Crystal; Symmetry; System; expt.; Method; Remark; Result
Ba2CaO6Te; I4/m, #87; -; Ba2CaO6Te (Fm-3m): highest zone-centre phonon = 748 cm⁻¹ (powder, Raman); LDA; "doubtful; without LO-TO splitting"; highest optical phonon frequency at Γ 753 1/cm
Ge4SSe3; P4/mmm, #123; -; -; vdW-DF; -; electron effective mass 0.16 mₑ
Co2Fe2MnNiPdPt; R3m, #160; at 6 GPa; -; GGA-PBE; -; average volume per atom 13 Å^3/atom
silicon(IV) oxide; C2/c, #15; -1.5% uniaxial strain along [010]; "unstrained SiO2 (amorphous): refractive index = 1.46 (infrared); unstrained SiO2 (phase not stated): electronic permittivity = 2.3 (from n squared)"; GGA-PBEsol; -; "lowest zone-center optical phonon frequency (negative if imaginary) 66.38 1/cm; orientationally averaged electronic relative permittivity ε_r,∞ 2.262; mean long-wavelength refractive index 1.504"
scandium aluminum nitride ScAlN2; P3m1, #156; -; -; PET-OMAD-S (machine-learned potential); -; ΔH_f -1.6 eV/atom
In2Sb2Se3Te3; Imm2, #44; -3% uniaxial strain along [001], other dimensions held; -; r²SCAN; -; "strain energy 5.693 meV/atom; axial stress under uniaxial loading (tensile positive) -2.175 GPa"
calcium nickel molybdenum oxide Ca2NiMoO6; Fm-3m, #225; -; -; PET-OMat-S (machine-learned potential); without LO-TO splitting; highest optical phonon frequency at Γ 839 1/cm
indium aluminum nitride InAlN2; P3m1, #156; -2% biaxial strain in the (0001) plane; -; PET-OMat-S (machine-learned potential); without LO-TO splitting; highest optical phonon frequency at Γ 712 1/cm
Al4PS3Sb; P-6m2, #187; at 8 GPa; -; PBE+D3(BJ); -; average volume per atom 19 Å^3/atom
cubic BiRb3; -; -; -; GGA-PBEsol; doubtful: the gap is so narrow that the bands may be crossed or inverted; calculated bandgap 0.1 eV
2H-gallium monoarsenide; -; -; GaAs (F-43m): volume = 22.59 Å³/atom (diffraction); PET-MAD-S 1.6+D3(BJ) (machine-learned potential); -; average volume per atom 22 Å^3/atom
palladium phosphide Pd3P; Pnma, #62; -0.8% uniaxial strain along [010]; -; GGA-PBEsol; -; "average DOS within approximately ±0.4 eV of the Fermi level 0.382 states/eV per atom; strain energy 0.471 meV/atom; axial stress under uniaxial loading (tensile positive) -1.024 GPa"
yttrium monoaluminate; R3, #146; -; -; GGA-PBE; doubtful; harmonic average of the effective mass of holes over crystal directions 2.027 mₑ
magnesium zinc oxide MgZn4O5; R-3m, #166; -; -; GGA-PBE; -; bulk modulus 163 GPa
titanium niobium nitride Ti7NbN8; C2/m, #12; +2% uniaxial strain along [100], other dimensions held; -; GGA-PBEsol; -; "average DOS within approximately ±0.4 eV of the Fermi level 0.427 states/eV per atom; strain energy 5.944 meV/atom; axial stress under uniaxial loading (tensile positive) 9.917 GPa"
alpha-Si3N4; P31c; -3% biaxial strain in the (0001) plane, other dimensions held; Si3N4 (amorphous): electron mass = 0.5 m_e (film, approximate value); GFN1-xTB (tight binding); -; electron effective mass 1.00 mₑ
O4SiSn; Cmmm, #65; -; -; PET-OMat-S (machine-learned potential); -; lowest zone-center optical phonon frequency (negative if imaginary) 118.4 1/cm
In2GaAlP2As2; Pm; +1.2% biaxial strain in the (010) plane; -; GGA-PBE; -; "a-axis length 6.857 Å; lattice parameter b 4.081 Å; c-axis length 7.238 Å; crystallographic density D_x 4.413 g/cm3; mean nearest-neighbour distance 2.481 Å; shortest As–neighbor distance in the first coordination shell 2.490 Å"
manganese cobalt boride Mn2Co21B6; Fm-3m, #225; -; -; GGA-PBE; -; net spin moment 0.9 μ_B/atom
AsNb2P; Imm2, #44; -; -; rSCAN; doubtful: it includes the strain energy of another functional's geometry; ΔH_f -1.0 eV/atom
cobalt hafnium zirconium silicide Co4HfZrSi4; C2/m, #12; -2.4% biaxial strain in the (001) plane, other dimensions held; -; GGA-PBE; -; "average DOS within approximately ±0.2 eV of the Fermi level 0.520 states/eV per atom; strain energy 22.57 meV/atom; half-trace of the in-plane stress tensor (compression negative) -12.20 GPa"
aluminum(III) oxide; R-3, #148; -4.5% biaxial strain in the (0001) plane; unstrained Al2O3 (corundum, R-3c): highest zone-centre phonon = 751 cm⁻¹ (ceramic, Raman backscattering); GGA-PBE; without LO-TO splitting; highest optical phonon frequency at Γ 784 1/cm
scandium indium nitride Sc3In2N5; R-3m, #166; +2% uniaxial strain along [0001], other dimensions held; -; GGA-PBEsol; -; "harmonic average of the effective mass of holes over crystal directions 0.407 mₑ; strain energy 5.327 meV/atom; axial stress under uniaxial loading (tensile positive) 7.532 GPa"
ScZrVMn; Pmmm; +4.5% shear strain between [100] and [010]; -; GGA-PBE; not the ground state; net spin moment 1.2 μ_B/atom